DFT-HSE06 predicts that cubic SrTiO3 (Pm-3m) has a theoretical Eg^dir of 3.73 eV and a theoretical band gap in the presence of spin-orbit coupling of 3.34 eV. Measurements on SrTiO3 (Pm-3m) find a smallest direct gap of 3.75 eV (cubic perovskite) and a band gap of 3.3 eV (cubic perovskite, indirect, approximate).
DFT-HSE06 predicts that Li3BO3 (P21/c) has a theoretical Eg^dir of 7.33 eV.
DFT-HSE06 predicts that NaZn4P3 (R-3m) has a theoretical Eg^dir of 1.52 eV, a ρ of 4.16 g/cm^3 and an energy relative to the most stable decomposition products of -16 meV per atom.
DFT-HSE06 predicts that lutetium carbodiimide (R-3c) has a theoretical Eg^dir of 5.50 eV.
DFT-HSE06 predicts that Ca3SnSe4 (P4/mmm) has a theoretical Eg^dir of 0.70 eV.
DFT-HSE06 predicts that strontium indium oxide (Pnma) has a theoretical Eg^dir of 3.57 eV, a ρ of 6.83 g/cm^3 and an energy relative to the most stable decomposition products of -46 meV per atom. As measured, SrIn2O4 (Pnma) has a band gap of 3.8 eV (orthorhombic, powder, UV-vis diffuse reflectance).
DFT-HSE06 gives lithium metaantimonate (R-3) a theoretical Eg^dir of 4.76 eV and a theoretical band gap in the presence of spin-orbit coupling of 4.59 eV.
DFT-HSE06 predicts that BaCoO2 (P3_121) has a theoretical Eg^dir of 2.61 eV.
DFT-HSE06 gives Lu2WO6 (P2/c) a theoretical Eg^dir of 4.81 eV, a theoretical band gap in the presence of spin-orbit coupling of 4.73 eV, a ρ of 9.70 g/cm^3 and an energy relative to the most stable decomposition products of -13 meV per atom.
DFT-HSE06 predicts that CaHg(CO3)2 (R-3) has a theoretical Eg^dir of 4.63 eV and a theoretical band gap in the presence of spin-orbit coupling of 3.77 eV.
DFT-HSE06 predicts that LiBeN (P21/c) has a theoretical Eg^dir of 4.17 eV.
DFT-HSE06 gives Ge4As2Te7 (R-3m) a theoretical Eg^dir of 0.46 eV.
DFT-HSE06 predicts that ZnInAsSe (R3m) has a theoretical Eg^dir of 1.03 eV.
r2SCAN+U gives tetragonal Ba2YCu3O6 (P4/mmm) a theoretical Eg^dir of 1.49 eV and a theoretical band gap in the presence of spin-orbit coupling of 0.85 eV. Experiment gives it an optical gap of 1.7 eV (tetragonal, charge-transfer gap of semiconducting phase).
DFT-HSE06 predicts that hexagonal GST147 (P-3m1) has a theoretical Eg^dir of 0.38 eV.
DFT-HSE06 gives MgIn2GeN4 (I-42m) a theoretical Eg^dir of 1.97 eV.
DFT-r2SCAN gives orthorhombic perovskite strontium zirconium trioxide (Pnma) a theoretical Eg^dir of 4.30 eV.
DFT-HSE06 gives Ca2P2Se6 (P2_1/c) a theoretical Eg^dir of 3.22 eV.
DFT-HSE06 gives YSbSe3 (P2_1/m) a theoretical Eg^dir of 1.82 eV and a theoretical band gap in the presence of spin-orbit coupling of 1.32 eV.
DFT-HSE06 gives DyAlCO (P6_3mc) (remark: 4f levels left out) a theoretical Eg^dir of 3.05 eV and a theoretical band gap in the presence of spin-orbit coupling of 2.12 eV.
HSEsol predicts that calcium monoaluminate-II has a theoretical Eg^dir of 6.30 eV, a ρ of 3.06 g/cm^3 and an energy relative to the most stable decomposition products of 40 meV per atom. Measurements on it find a density of 2.98 g/cm³.
DFT-HSE06 predicts that Mn4H7 (P6_3/mmc) has a theoretical Eg^dir of 2.18 eV.
DFT-HSE06 predicts that Zn2Sn2SbP3 (C2) has a theoretical Eg^dir of 1.05 eV.
DFT-HSE06 gives AgCuAl2Te4 (I-4) a theoretical Eg^dir of 2.10 eV, a theoretical band gap in the presence of spin-orbit coupling of 1.90 eV, a ρ of 5.23 g/cm^3 and an energy relative to the most stable decomposition products of 6 meV per atom.